DFT results

Au2InGa2 [P63/mmc], (10-10) surface, ending in half a plane of In over AuGa / r2SCAN / work function: 4.13 eV
BaV$_8$O$_{16}$ [P-1], (001) facet, outermost layer a half layer of O, subsurface 2 V / r2SCAN / work function: 4.83 eV
MgZrNi$_2$Bi$_2$ [I-42d], (101) facet, outermost layer MgBi, subsurface Ni / r2SCAN / work function: 4.09 eV
SmPdSn [Pnma], (100) facet, outermost layer Sm, subsurface PdSn / r2SCAN / work function: 2.61 eV
ordered Zr$_{0.5}$Ti$_{0.5}$NiCuAl [P-4m2], (101) facet, outermost layer Cu, subsurface Cu and 2 Al / r2SCAN / work function: 3.82 eV
NbCuGa$_2$ [P4/mmm], (100) facet, outermost layer NbGa, subsurface CuGa / r2SCAN / work function: 4.08 eV
NdPt$_2$ [Fd-3m], (100) facet, outermost layer a half layer of Nd, subsurface 2 Pt / r2SCAN / work function: 3.21 eV
L21 Ni$_2$HfGa, (100) facet, outermost layer HfGa, subsurface 2 Ni / r2SCAN / work function: 3.85 eV
TiTa$_3$B$_4$ [Pmm2], (010) facet, outermost layer Ta$_2$B$_2$, subsurface TiTaB$_2$ / r2SCAN / work function: 4.21 eV
Al$_8$Ge [I4/mmm], (100) facet, outermost layer 3 Al, subsurface 3 Al / r2SCAN / work function: 4.09 eV
Mn [P4$_1$32], (110) facet, outermost layer 2 Mn, subsurface Mn / r2SCAN / work function: 3.99 eV; vs experiment: Mn (I-43m): work function 3.76 eV (photoelectric)
SrCr$_2$As$_2$ [I4/mmm], (101) facet, outermost layer As, subsurface Cr / r2SCAN / work function: 4.50 eV
Sr5In3 [I4/mcm], (001) surface, ending in 2 Sr over SrIn2 / r2SCAN / work function: 2.49 eV
Ta$_5$GeB$_2$ [I4/mcm], (001) facet, outermost layer Ge, subsurface 2 Ta / r2SCAN / work function: 4.98 eV
Ca$_2$Ni$_3$ [Cmce], (110) facet, outermost layer Ni, subsurface CaNi / r2SCAN / work function: 3.29 eV
Cu$_2$ZnSnSeS$_3$ [P1], (11-1) facet, outermost layer S, subsurface CuZn / r2SCAN / work function: 5.64 eV
La3AlC [Pm-3m], (111) surface, ending in La3Al over C / r2SCAN / work function: 2.98 eV
Sc4SbTe3 [I4/mmm], (101) surface, ending in half a plane of ScTe over ScTe and ScSb / r²SCAN+rVV10 / work function: 3.28 eV
Tb6CoTe2 [Pmc21], (001) surface, ending in half a plane of Tb over Tb and Te / r²SCAN+rVV10 / work function: 2.97 eV
Ir6Sn5B2 [P-62m], (10-11) surface, ending in half a plane of Sn over Ir2SnB / r2SCAN / work function: 4.61 eV
Y$_4$PdAu$_3$ [Pmm2], (011) facet, outermost layer Au, subsurface Y / r2SCAN / work function: 3.26 eV
CrGa [R-3m], (02-21) surface, ending in Cr over Ga / r2SCAN / work function: 4.14 eV
SmPdSb [P6$_3$/mmc], (10-10) facet, outermost layer a half layer of Sm, subsurface PdSb / r2SCAN / work function: 2.18 eV
ordered Sc$_2$Te$_{0.5}$Se$_{0.5}$ [P2$_1$/m], (100) facet, outermost layer Sc, subsurface Sc and Se / r2SCAN / work function: 2.42 eV
CuMnCrO4 [Imma], (011) surface, ending in Mn over Cu / r2SCAN / work function: 2.67 eV
TiTa$_4$W$_3$ [Pmmm], (001) facet, outermost layer TiTa, subsurface W / r2SCAN / work function: 4.66 eV
Ca$_3$Ni$_4$In$_4$ [I-43m], (100) facet, outermost layer 3 Ca, subsurface 2 Ni / r2SCAN / work function: 2.85 eV
Tl [P6$_3$/mmc], (10-10) facet, outermost layer Tl, subsurface Tl / r2SCAN / work function: 3.68 eV; vs experiment: Tl (P63/mmc): work function 3.84 eV (compiled value for the polycrystalline element)
GeSiTe$_3$ [P-31m], (10-10) facet, outermost layer 2 Te, subsurface Ge / r²SCAN+rVV10 / work function: 4.73 eV
ScNi$_5$ [P6/mmm], (10-11) facet, outermost layer Ni, subsurface Ni and Ni / r2SCAN / work function: 4.27 eV
ordered Ba$_{0.5}$Sr$_{0.5}$GaSi [P-3m1], (10-10) facet, outermost layer Ga (out of GaSi), subsurface Si (out of GaSi) and BaSr / r2SCAN / work function: 3.79 eV
Sm$_3$Ir$_2$Si$_2$ [Cmcm], (010) facet, outermost layer 2 Sm, subsurface Ir / r2SCAN / work function: 2.33 eV